DFT results

spinel ZnAl2Se4 by DFT-r2SCAN -> net spin moment 0.00 μ_B/atom
TiMo2 [No. 65] by DFT-r2SCAN -> average vacancy-set energy 2.93 eV
CdAu2O4 [No. 88] by DFT-HSE06 -> calculated minimum direct band gap 2.97 eV
β-BBO (BaB2O4) by r2SCAN+rVV10 -> formation energy per atom -2.93 eV atom⁻¹
CoAlO3 [No. 148] by DD-r2SCANH -> calculated band gap E_g 4.90 eV
Ti5Re3OsPd [P4/mmm], (110) surface by DFT-r2SCAN -> E_surf 2.86 J/m^2
Tl3Sc(AsO4)4(1 1 -4) [No. 12] by r2SCAN+rVV10 -> VBM depth below vacuum (semi-local functional) 7.91 eV, depth of the conduction band minimum below the vacuum level in semilocal DFT 6.28 eV
Li2Pt3 [No. 212] by DFT-r2SCAN -> net spin moment 0.00 μ_B/atom
CaAuC3 [No. 164] by DFT-r2SCAN -> density 6.31 g cm⁻³, cohesive energy (E_coh) 5.95 eV atom⁻¹, electronic density of states at the Fermi level N(E_F) 0.382 per eV per atom
Na2W4O13 [No. 2] by DFT-r2SCAN -> shear modulus G 29 GPa, Young's modulus E 76 GPa
YPt4Zn(1 1 0) [No. 216] by DFT-PBEsol -> E_surf 1.62 J/m^2
Pb2Ac2O7 [No. 74] by r2SCAN+rVV10 -> bulk modulus B_0 137 GPa
Sc2Zr5GeSe14 [No. 2] by DFT-r2SCAN -> shear modulus G 23 GPa, Young's modulus E 55 GPa
Nb4InB6S2 [No. 187] by DFT-r2SCAN -> mean specific surface energy of the Wulff polyhedron 0.66 J/m^2, surface area fraction of the dominant form on the equilibrium crystal shape 70 %, ECS flatness 4.9, elongation of the equilibrium crystal shape 1, sphericity of the Wulff shape 0.63, ΔE_f (5 nm particle) -0.735 eV atom⁻¹
ThCo [No. 194] by r2SCAN+rVV10 -> shear modulus G 22 GPa, Young's modulus E 62 GPa
MgTi3C2N2 [No. 166] by DFT-r2SCAN -> mean atomic volume 9.9 Å3/atom
chalcopyrite MgSiAs2 [I-42d] by HSE06+D3 -> mean atomic volume 22.4 Å3/atom
BaGe2 [P4332] by DFT-HSE06 -> calculated band gap E_g 0.46 eV; vs experiment: BaGe2 (orthorhombic, Pnma): band gap 1.0 eV
SrLaAlO4(1 0 0) [No. 12] by DFT-r2SCAN -> ionisation energy 4.06 eV
Pt4CdGa4Si3 [R3m], (10-14) surface by DFT-r2SCAN -> E_surf 1.00 J/m^2
Sr11P6O2 [P-4m2], (112) surface by DFT-r2SCAN (remark: may be polar) -> E_surf 0.67 J/m^2
Ba2In2Ta2O9 [No. 164] by DFT-r2SCAN -> shear modulus G 91 GPa, Young's modulus E 232 GPa
WP [No. 109] by DFT-r2SCAN -> bulk modulus B_0 256 GPa
RbCuGaAlS4 [No. 15] by DFT-r2SCAN -> mean atomic volume 22.4 Å3/atom
LiPdAl2(1 1 0) [No. 225] by DFT-r2SCAN -> E_surf 1.17 J/m^2
Mg3CdTe4 [No. 215], P atom occupying a Te lattice site by the study of a defect (r2SCAN+rVV10, against HSE06's band edges, with one trapped carrier's self-interaction removed) -> defect formation energy (DFE) with E_F at the center of the band gap, under defect-favoring growth conditions 0.74 eV
Ba3SiO [No. 167] by r2SCAN+rVV10 -> density 5.00 g cm⁻³, energy relative to competing phases -28 meV per atom, cohesive energy (E_coh) 4.31 eV atom⁻¹
tetragonal SrTiO3 [I4/mcm] by DFT-HSE06 -> calculated minimum direct band gap 3.40 eV, density 5.16 g cm⁻³, energy relative to competing phases -35 meV per atom; vs experiment: band gap 3.2 eV (single crystal, 4.2 K, spectroscopic ellipsometry); SrTiO3 (phase not stated): density 5110 kg/m³ (single crystal, cubic m3m)
BiNb11Te16(0 0 1) [No. 6], slab: large by BEEF-vdW, on RPBE's structures -> BEEF-vdW hydrogen adsorption energy E_ads -0.07 eV, BEEF-vdW nitrogen adsorption energy E_ads 0.18 eV, BEEF-vdW adsorption energy of H relative to that of N -0.25 eV
Pr3Ta3N8 [No. 14] by DFT-r2SCAN -> mean atomic volume 13.9 Å3/atom
Be5Ge2Si3N10(6 0 1) [No. 21] by DFT-r2SCAN -> E_surf 2.90 J/m^2
Ni4MnGe3O12 [No. 148] by r2SCAN+U -> bulk modulus B_0 213 GPa